Computed values

formula, space group, case, experiment, theory, remark, calculated E_gap [eV]
Sn3Si6C, Imm2, -, -, HSE06, -, 0.00
HfGa2MgO6, R3, +1.2% uniaxial strain along [11-20], -, HSE06, -, 5.39
Sn3Si5, R3m, at 2 GPa, -, HSEsol, -, 0.65
TiTaW2Si2, Fmm2, -, -, PBEsol, -, 0.00
AgK2Rb3Sb2, R-3m, -, -, HSE06, -, 1.29
AuFe4Zr, F-43m, -1% biaxial strain in the (001) plane, -, r²SCAN, -, 0.00
KTaO3, Pm-3m, started as Pm-3m, "band gap 3.5 eV (perovskite, approximate)", DSH, -, 4.22
K2Sr2AsP, P-4m2, -, -, WC, -, 1.02
SnGaAg2Ba, Imm2, -, -, r²SCAN, -, 0.00
Mo4Hf, R-3m, -, -, HISS, -, 0.00
In3AgSb2Te2, P-4m2, -, -, HSE06, -, 0.44
Au3Hf, I4/mmm, -, -, HSE06, -, 0.00
silicon phosphide (SiP), R3m, -, SiP (Cmc21): band gap 1.71 eV, r2SCAN+D3(BJ), -, 0.45
ZnMo2C, P-6m2, -, -, HSE06, -, 0.00
CaCuTeF, P4/nmm, -0.75% biaxial strain in the (001) plane, -, HSE06, -, 2.70
Na3HgF6, R3, at 4 GPa, -, r²SCAN, "doubtful: a missing or small moment may come from starting with too little spin, or none", 0.00
zinc aluminum telluride (ZnAl2Te4), P-42m, -, -, HSE06, -, 2.30
Ru2Mo3Cr, R-3m, -, -, r²SCAN, -, 0.00
PbMg3TeSSe2, Cm, -, -, HSE06, -, 2.50
MgCu2In, Fm-3m, -, -, LDA, -, 0.00
α-oxygen, -, at 1.5 GPa, -, rVV10, -, 1.22
Ge2BiSbSe6, R3, -, -, HSE12s, -, 0.73
aluminum niobate (AlNbO4), I4_1md, -, -, B3PW91, -, 3.94
Sr2Ca2Cd2P2BiSb, Cm, on the lattice of Sr2Ca2Mg2P2BiSb, -, HSE06, -, 0.93
Cu2NaPSeS3, Cm, -, -, HSE06, -, 2.77
BiSAt, P21/m, +3% uniaxial strain along [100], -, PBE0, -, 2.62
AlLaCa2N, P4/mmm, on the lattice of Ca2LaInN, -, HSE06, -, 0.00
MgZn3S3Se, R3m, -, -, LDA, -, 1.83
stannite-type ZnCu2SiTe4, -, at 6 GPa, "ZnCu2SiTe4 (tetragonal, I-42m) at ambient pressure: band gap 1.47 eV", DD-RSH-CAM, -, 1.34
VCu2MgTe4, I-42m, -, -, HSE06, -, 0.00
InB4P4Sb, I-4, -, -, HISS, -, 2.01
strontium thioaluminate (SrAl2S4), I422, -, -, rSCAN, -, 4.32